DFT results

- CuErO₈W₂ (space group P2/c): HSE06 (remark: 4f levels left out) calculated minimum direct energy gap 2.26 eV
- Ge₃MoTi₄ (space group I4/mcm): r2SCAN crystal density 6.69 g cm⁻³, energy above the convex hull of competing phases -2 meV per atom, cohesive energy per atom 5.16 eV atom⁻¹, D(EF) 0.50 per eV per atom
- AlCaO₄Sm (space group I4mm): r2SCAN crystal density 5.81 g cm⁻³, energy above the convex hull of competing phases 7 meV per atom
- Ca5Si2N6 (space group C2/m): HSE06 formation energy from the elements -1.2 eV atom⁻¹
- GeMg₂₄Ni₃O₃₂Zn₄ (space group I4/mmm): r2SCAN+U crystal density 4.39 g cm⁻³, energy above the convex hull of competing phases 67 meV per atom
- Aurivillius-phase calcium bismuth tantalate (space group Cmc2₁): r2SCAN modulus of rigidity (G) 67 GPa, Young's modulus E 159 GPa
- ZrRuSi (space group P-62m): PBEsol volume per atom 16 Å³/atom [observed: volume 15.78 Å³/atom (diffraction)]
- AgMg₆Tl (space group P6̄m2), H interstitial: r2SCAN (remark: in a cell of 8 atoms) H binding energy (one added atom) -0.14 eV, volume change on inserting one H atom -0.5 Å3
- HfHo₂Pt₉ (space group P4/mmm): r2SCAN volume per atom 17 Å³/atom
- Pr5Ni19 (space group R-3m): r2SCAN crystal density 8.74 g cm⁻³, energy above the convex hull of competing phases 0 meV per atom, D(EF) 0.70 per eV per atom
- niobium monosulfide (space group P6̄m2): r2SCAN+rVV10 crystal density 6.69 g cm⁻³, energy above the convex hull of competing phases 52 meV per atom, cohesive energy per atom 6.04 eV atom⁻¹, D(EF) 0.62 per eV per atom
- Ba3La4O9 (space group R3): r2SCAN crystal density 5.83 g cm⁻³, energy above the convex hull of competing phases 55 meV per atom, cohesive energy per atom 6.26 eV atom⁻¹
- Ga2SiSe (space group I-42d), interstitial Cu: r2SCAN, against HSE06's band edges donor level below the CBM 0.05 eV, depth of the deepest CTL from the closest band edge 0.05 eV
- Ag₂HgS₂SiTe₂ (space group C2), (310) surface: r2SCAN+rVV10 γ_surf 0.4 J/m^2
- Cu3InTe4 (space group P-4m2): r2SCAN incompressibility 55 GPa
- C14 Be₂Fe: the RPA on formation and cohesion (on r2SCAN's orbitals) E_f (RPA) -0.24 eV atom⁻¹, RPA atomization energy per atom 3.78 eV atom⁻¹